Simulation summary

According to PBE, the lanthanum scandium oxide LaSc3O6 (space group P3m1) (keeping the LaY3O6 lattice) has an electron effective mass of 1.10 electron masses.
At the PBE level, GeSnO4 (space group Cmmm) shows an electron effective mass of 0.17 electron masses.
According to PBE, the indium gallium phosphide InGaP2 (space group P3m1) ((10-10) in-plane biaxial strain of -2.25%, no out-of-plane cell relaxation) has an electron effective mass of 0.09 electron masses. In experiments on InGaP2 (alloy, F-43m), the electron mass is 0.092 m_e (film, optically detected cyclotron resonance).
At the r2SCAN level, ZrSiC2 (space group P6_3mc) shows an electron effective mass of 0.50 electron masses.
According to PBE+D3(BJ), the cesium rubidium tin bromide CsRbSn2Br6 (space group P4/mmm) has an electron effective mass of 0.14 electron masses.
According to PW91, rutile TiO2 (space group P42/mnm) (+1.5% shear strain between [100] and [001]) (remark: doubtful) has an electron effective mass of 0.82 electron masses. As measured, unstrained TiO2 (anatase, I41/amd) has an electron mass of 1 m_e (single crystal).
According to optB88-vdW, Li5AgO2S (space group P4/mmm) (ε = +1.5% along [100], all other strain components zero) has an electron effective mass of 0.94 electron masses.
According to LAK, KScTi2O6 (space group Amm2) has an electron effective mass of 4.05 electron masses.